Benchmark for Sc2MnSe4 (Fd-3m)

Lattice constant a
- calculated, GGA-PBEsol: 10.96 Å
- calculated, GGA-PBE: 11.14 Å
- measured: 11.087 Å (cubic spinel, 20 K, neutron powder diffraction)
- measured: 11.11 Å (spinel)

Curie-Weiss temperature
- calculated, r²SCAN: -34 K
- measured: -18.4 K (by magnetic susceptibility, on a polycrystal)

Net moment
- calculated, GGA-PBEsol: 0.714 μB/atom
- calculated, r²SCAN: 0 μB/atom
- calculated, r²SCAN+rVV10: 0 μB/atom
- calculated, GGA-PBE: 0.714 μB/atom
- calculated, LDA: 0.714 μB/atom
- measured: 0.6786 μB (saturation moment per atom, single crystal, in a saturating field, 0.5 K, pulsed-field magnetization to 23 T)